fcc Co, (1 1 1) slab, thickness t = 10.0 Å by PBE => electronic DOS in a window of about ±0.2 eV centered on the Fermi energy 1.106 states/eV per atom, spin polarization around the Fermi energy -72.74 %, largest atomic spin magnetic moment 1.759 μB
ordered CdSe0.5Te0.5 [P4/nmm, #129] by PET-OMat-S (machine-learned potential) => volume 26 Å³ per atom
ordered In0.375Ga0.625N [P3m1, #156], substitutional aluminum impurity at the gallium site (site 3 of 5), sublattice concentration 1/15 by PBEsol => substitutional energy -1.7 eV
MoSe2 [P21/m, #11] by PBE+D3(BJ) => theoretical band gap 0.0 eV; vs measured: MoSe2 (P63/mmc): band gap = 1.2 eV (single crystal, optical absorption)
HfTeS2 [P21/m], sheet, 2 layers by PBE+D3(BJ) => theoretical band gap 0.0 eV
ordered Al0.5Ga0.5N [P3m1, #156], (11-20) slab, thickness t = 6.3 Å by PET-MAD-S 1.6 (machine-learned potential) => surface formation energy 2.2 J/m²
CuAu-type BiNa, (1 1 0) slab, thickness t = 14.4 Å by r²SCAN => WF 3.0 eV
B20 MnSi [P213], (001) surface, 4.5 Å film by r²SCAN (remark: doubtful: it includes the strain energy of another functional's geometry) => surface formation energy 1.7 J/m²
ordered In0.5Ga0.5As [Pm, #6], neutral gallium interstitial, 32-atom host supercell by PBEsol => theoretical electronic gap between occupied and empty levels 0.000 eV
CuPt-ordered InP0.5As0.5, (11-20) slab, thickness t = 8.5 Å by PW91 => conduction band minimum below the vacuum level 4.0 eV
KHS [P21/m], (110) surface, 9.5 Å film by HSE06 => conduction band minimum below the vacuum level 1.1 eV
Al2O3 [Pnnm, #58], substitutional phosphorus impurity at the oxygen site (2-fold site), dopant: P, 8.33% by PBE => M_tot per cell 1 μB, largest atomic spin magnetic moment 0.346 μB
B2 IrAl [Pm-3m] by r2SCAN+rVV10 => volume 13 Å³ per atom
CdMnTe2 [P-3m1], (11-20) surface, 8.1 Å film by PBEsol (remark: doubtful) => electronic DOS in a window of about ±0.2 eV centered on the Fermi energy 0.116 states/eV per atom, spin polarization around the Fermi energy 46.05 %
NbSi8TaTi2 [Cm, #8], neutral vacancy on the silicon sublattice (site 5 of 6), 24-atom supercell, referenced to the pure elements by LDA (remark: doubtful: it includes the strain energy of another functional's geometry) => formation energy 0.2 eV
GeNiPtSi [Pmn21, #31], (1 0 0) slab, thickness t = 5.3 Å by SevenNet-l3i5 (machine-learned potential) => surface formation energy 1.2 J/m²
PtCuO2 [Pmna] by PBE => electronic DOS in a window of about ±0.2 eV centered on the Fermi energy 0.536 states/eV per atom
WC-type NbN [P-6m2], (11-20) surface, 7.4 Å film by revPBE => WF 3.5 eV; vs measured: NbN (phase not stated): work function = 3.92 eV
cinnabar CdTe, substitutional antimony impurity at the tellurium site, sublattice concentration 1/12 by r2SCAN+rVV10 (remark: doubtful: it includes the strain energy of another functional's geometry) => substitutional energy 1.5 eV
In3Ni2, (0001)-oriented film, thickness ~10 Å, Ga replacing the outermost In atoms by LDA => ⟨dNN⟩ 2.493 Å, thickness d from the bottommost to the topmost atom 8.331 Å, dNN between a substituted site and the rest of the film 2.378 Å
PbSSeSn [R3m, #160], (11-20) slab, thickness t = 4.3 Å by PET-OMat-S (machine-learned potential) => surface formation energy 0.1 J/m²
TaSiC2 [P3m1], As substituting for C (site 1 of 6), 1 in 24 by r2SCAN+D3(BJ)-ATM => substitutional energy 1.6 eV
rutile O2Ti [P42/mnm, #136], (1 1 0) slab, thickness t = 16.1 Å by PBE (remark: doubtful: it includes the strain energy of another functional's geometry) => surface formation energy 0.5 J/m²; vs measured: O2Ti (rutile, P42/mnm): mean surface energy = 2.2 J/m² (anhydrous surface)
Fe2NiRu [P4/mmm, #123], (1 1 0) slab, thickness t = 4.2 Å by r²SCAN => magnetic moment 2.1 Bohr magnetons per atom
Co2CuNi2 [Immm, #71], (0 0 1) slab, thickness t = 6.2 Å by PBEsol => surface formation energy 2.9 J/m²
AlCu [P-6m2, #187], (11-20) slab, thickness t = 4.1 Å by PBEsol => electronic DOS in a window of about ±0.2 eV centered on the Fermi energy 0.429 states/eV per atom
S10Sn4Ti [C2/m, #12] by PET-MAD-S 1.6+D3(BJ) (machine-learned potential) (remark: without LO-TO splitting) => top zone-centre optical mode 362 1/cm
FeAl [Pm-3m], (110) surface, 10.1 Å film by PBEsol => magnetic moment 0.6 Bohr magnetons per atom
AlHfZr [Ima2, #46] by MACE-MPA-0 (machine-learned potential) => ΔEf -0.3 eV per atom
HfO4Sn [I41/amd, #141], (1 1 0) slab, thickness t = 9.6 Å by r²SCAN => conduction band minimum below the vacuum level 4.9 eV
ordered Mo0.5W0.5O3 [P4mm, #99] by PBEsol => volume 14 Å³ per atom
AlAs2In4Sb3 [Cm, #8], (0 1 0) slab, thickness t = 4.5 Å by HSE06 => theoretical direct band gap 2.105 eV